Task: estimate the r²SCAN result for Cs2CaCu2S4 (#12).
Answer: average nearest-neighbor distance at the 4-coordinate Cu site 2.311 Å

Q: What does r2SCAN+D4 give for C24H12Cl4N4O2S8 (#2)?
A: The average DOS within approximately ±0.4 eV of the Fermi level is 0.078 states/eV per atom.

Task: estimate the HSE03 result for CuFeBr2I2 (#1) (+1% equibiaxial strain in (001)).
Answer: hole effective mass mh* harmonically averaged over directions 2.311 m0 and maximum spin magnetic moment on a single atom 3.919 Bohr magnetons

Q: What does GGA-PBEsol give for TiCoCu (#129)?
A: The ρ is 7.597 g/cm3, the mean nearest-neighbor separation is 2.452 Å, the unit-cell edge length a is 3.056 Å, the cell parameter along the c axis is 7.974 Å and the shortest interatomic distance involving Cu is 2.493 Å.

Q: What does GGA-PBEsol give for LaY3Ag4O4 (#107) (+1% equibiaxial strain in (100))?
A: The average DOS within approximately ±0.4 eV of the Fermi level is 0.232 states/eV per atom, the E(ε) − E(0) is 1.741 meV/atom and the avg. in-plane stress (+ = tension) is 1.596 GPa.

Task: estimate the PET-OMat-S (machine-learned potential) result for NbIrCuAl (#131).
Answer: volume per atom 15.0 A^3/atom

Task: estimate the PBEsol+DMFT result for Gd6CoTe2 (#189).
Answer: largest persistent d-electron local moment in the paramagnet 0.176 Bohr magnetons, highest instantaneous on-site magnetic moment of the d electrons 1.460 Bohr magnetons and quasiparticle mass renormalisation 1.057

Task: estimate the DFT-LDA result for C14H16Cu2N8S4 (P-1).
Answer: total magnetic moment per atom 0.05 Bohr magnetons per atom

Task: estimate the HSEsol result for BaAl2Sn2O8 (#147).
Answer: calculated Eg (direct) 4.507 eV

Q: What does GGA-PBEsol give for Cd2B2SiO7 (#113)?
A: The volume per atom is 10.0 A^3/atom.

Task: estimate the SevenNet-0 (machine-learned potential) result for FeAg3F7 (Cmmm).
Answer: minimum optical phonon frequency ω_min at the Γ point (imaginary modes negative) -47.69 cm^-1

Task: estimate the optPBE-vdW result for Sn2PtS6 (#12) (-1.5% biaxial (001) strain at constant perpendicular cell length).
Answer: E(ε) − E(0) 3.568 meV/atom and avg. in-plane stress (+ = tension) -1.590 GPa

Task: estimate the r²SCAN result for AgAl3 (P63/mmc).
Answer: volume per atom 17.9 A^3/atom

Q: What does r²SCAN give for Sc4InSnC2 (P-6m2)?
A: The average DOS within approximately ±0.2 eV of the Fermi level is 0.308 states/eV per atom, the G_VRH is 63.83 GPa, the VRH-averaged elastic modulus E is 156.6 GPa, the elastic tensor component C11 is 190.5 GPa, the elastic tensor component C12 is 65.27 GPa and the elastic tensor component C13 is 37.42 GPa.

Task: estimate the GGA-PBEsol result for chromium ditelluride (CrTe2) (#58) (remark: not the ground state).
Answer: ρ 7.352 g/cm3, mean nearest-neighbor separation 2.626 Å, unit-cell edge length a 5.535 Å, lattice constant b 6.513 Å, cell parameter along the c axis 3.849 Å and average nearest-neighbor distance at the 6-coordinate Cr site 2.634 Å

Q: What does vdW-DF-C09 give for Ba2IrPtIn4 (Amm2) (+2% uniaxial strain along [010])?
A: The average DOS within approximately ±0.2 eV of the Fermi level is 0.415 states/eV per atom.

Q: What does HSE give for Ti3Te2Se (#155)?
A: The volume per atom is 19.3 A^3/atom.

Task: estimate the GFN1-xTB (tight binding) result for Si9C7 (#160) (under 1 GPa pressure).
Answer: average DOS within approximately ±0.4 eV of the Fermi level 0.194 states/eV per atom

Q: What does r²SCAN give for rutile ruthenium oxide (sheared by +3% between the [110] and [001] axes)?
A: The calculated band-gap energy is 0.00 eV.
In experiments on unstrained RuO2 (P42/mnm), the band gap is 0 eV (a metal, no gap).

Q: What does HSE give for B-type scandium(III) oxide (under 6 GPa pressure)?
A: The calculated band-gap energy is 5.31 eV.
Experiment gives Sc2O3 (Ia-3) at ambient pressure an optical gap of 5.65 eV (polycrystal, Tauc analysis of the UV absorption edge).

Q: What does r2SCAN+rVV10 give for h-BN (P63/mmc)?
A: The unit-cell edge length a is 2.501 Å, the cell parameter along the c axis is 6.532 Å, the ρ is 2.329 g/cm3 and the mean nearest-neighbor separation is 1.444 Å.
Experiment gives it a = 2.504, c = 6.66 Å (h-BN, 298 K, X-ray structural analysis) and a density of 2.2 g/cm³ (hexagonal).

Task: estimate the r²SCAN result for Ga5Al3As8 (R3m) (+0.5% uniaxial strain along [11-20]).
Answer: me* 0.08 m0

Q: What does r²SCAN give for ordered PbS0.4Se0.2Te0.4 (#107)?
A: The unit-cell edge length a is 4.420 Å, the cell parameter along the c axis is 31.96 Å, the ρ is 7.628 g/cm3, the mean nearest-neighbor separation is 2.937 Å, the smallest first-neighbour distance of selenium is 2.867 Å and the longest center-to-vertex distance in the Se coordination polyhedron is 3.126 Å.

Q: What does HSE give for HfVSb (I4/mmm) (+1% biaxial strain in the (110) plane, other dimensions held)?
A: The average DOS within approximately ±0.2 eV of the Fermi level is 0.379 states/eV per atom, the E(ε) − E(0) is 4.363 meV/atom and the avg. in-plane stress (+ = tension) is 3.601 GPa.

Task: estimate the MACE-MPA-0 (machine-learned potential) result for PdAuAg2Sn6 (P2).
Answer: formation energy -0.09 eV per atom

Q: What does r²SCAN give for LaScAl2O6 (#164) (+1% [11-20] uniaxial strain)?
A: The onset energy of strong light absorption (abs. coeff. 10/μm) is 5.058 eV, the spectral reflectance at 589 nm is 11.26 %, the real refractive index (589 nm) is 2.010, the extinction coefficient at 589 nm is 0.000, the real refractive index (193 nm) is 2.242 and the extinction coefficient at 193 nm is 0.547.

Q: What does PET-MAD-S 1.6 (machine-learned potential) give for V2MoO8 (Cmm2) (-1.5% uniaxial strain along [100])?
A: The volume per atom is 13.3 A^3/atom.
Experiment gives unstrained V2MoO8 (Cmm2) a volume of 13.18 Å³/atom (diffraction).

Task: estimate the PBEsol+DMFT result for SrNi3O4 (Pm-3n).
Answer: largest persistent d-electron local moment in the paramagnet 1.825 Bohr magnetons and highest instantaneous on-site magnetic moment of the d electrons 1.876 Bohr magnetons

Q: What does GGA-PBEsol give for PbHg3Te4 (I-42m) (remark: doubtful: the gap is so narrow that the bands may be inverted)?
A: The hole effective mass mh* harmonically averaged over directions is 0.680 m0.

Task: estimate the DFT-LDA result for AgBC4P4 (#215) (remark: doubtful: it includes the strain energy of another functional's geometry).
Answer: formation energy 1.20 eV per atom

Q: What does r²SCAN give for Au8Ag3 (#12)?
A: The average DOS within approximately ±0.4 eV of the Fermi level is 0.253 states/eV per atom.

Q: What does GGA-PBEsol give for Ni3Pb4 (#166)?
A: The average DOS within approximately ±0.2 eV of the Fermi level is 0.517 states/eV per atom.